DFT results

Within DFT-r2SCAN, InGa2P3 (I-4m2) (remark: without LO-TO splitting) is found to have a highest-frequency Γ mode without LO–TO splitting of 365 cm⁻¹.
InGa7Se6S2 (P3m1) (+1% uniaxial strain along [11-20]) was studied in r2SCAN+D3(BJ) (remark: without LO-TO splitting), where its highest-frequency Γ mode without LO–TO splitting equals 327 cm⁻¹.
Within PET-OMAD-S (machine-learned potential), intermetallic HfZrZn₂ (P4/mmm) (remark: without LO-TO splitting) is found to have a highest-frequency Γ mode without LO–TO splitting of 185 cm⁻¹.
Within rVV10, vulcanite CuTe (Pmmn) (+1.5% biaxial strain in the (001) plane) (remark: without LO-TO splitting) is found to have a highest-frequency Γ mode without LO–TO splitting of 184 cm⁻¹.
Within DFT-PBEsol, lutetium zirconium germanide (LuZrGe) (P4/nmm) (remark: without LO-TO splitting) is found to have a highest-frequency Γ mode without LO–TO splitting of 249 cm⁻¹.
GaAl₃N₃Sb (Amm2) was studied in PET-OMat-S (machine-learned potential) (remark: without LO-TO splitting), where its highest-frequency Γ mode without LO–TO splitting equals 575 cm⁻¹.
Within SevenNet-0 (machine-learned potential), Al₃N₂P (P3m1) (remark: without LO-TO splitting) is found to have a highest-frequency Γ mode without LO–TO splitting of 719 cm⁻¹.
InVSe2 (P-6m2) (+0.75% shear strain between [0001] and [1-100]) was studied in DFT-r2SCAN (remark: without LO-TO splitting), where its highest-frequency Γ mode without LO–TO splitting equals 378 cm⁻¹.
Ga₂SeS (P3m1) (+0.5% uniaxial strain along [1-100]) was studied in rVV10 (remark: without LO-TO splitting), where its highest-frequency Γ mode without LO–TO splitting equals 318 cm⁻¹. As measured, unstrained GaSe0.5S0.5 (alloy, layered hexagonal, P63/mmc) has a highest zone-centre phonon of 340 cm⁻¹ (Raman spectroscopy).
ZnCd₃S₂Te₂ (Fmm2) was studied in PET-OMAD-S (machine-learned potential) (remark: without LO-TO splitting), where its highest-frequency Γ mode without LO–TO splitting equals 270 cm⁻¹.
Cu₂HgSiSe₄ (I4̄2m) was studied in DFT-PBEsol (remark: without LO-TO splitting), where its highest-frequency Γ mode without LO–TO splitting equals 399 cm⁻¹.
Within DFT-r2SCAN, Be₄Zn₄S₅Se₃ (R3m) (remark: without LO-TO splitting) is found to have a highest-frequency Γ mode without LO–TO splitting of 615 cm⁻¹.
Si₅CGe₄ (R3m) (-3% uniaxial strain along [0001]) was studied in DFT-r2SCAN (remark: without LO-TO splitting), where its highest-frequency Γ mode without LO–TO splitting equals 774 cm⁻¹.
intermetallic Nb₃W₂Mo (Amm2) was studied in PET-OMat-S (machine-learned potential) (remark: without LO-TO splitting), where its highest-frequency Γ mode without LO–TO splitting equals 244 cm⁻¹.
intermetallic NbAuAl (P6̄m2) was studied in GAM (remark: without LO-TO splitting), where its highest-frequency Γ mode without LO–TO splitting equals 345 cm⁻¹.
B₅PAsSb₃ (R3m) (+1.5% biaxial strain in the (10-10) plane, other dimensions held) was studied in DFT-r2SCAN (remark: without LO-TO splitting), where its highest-frequency Γ mode without LO–TO splitting equals 723 cm⁻¹.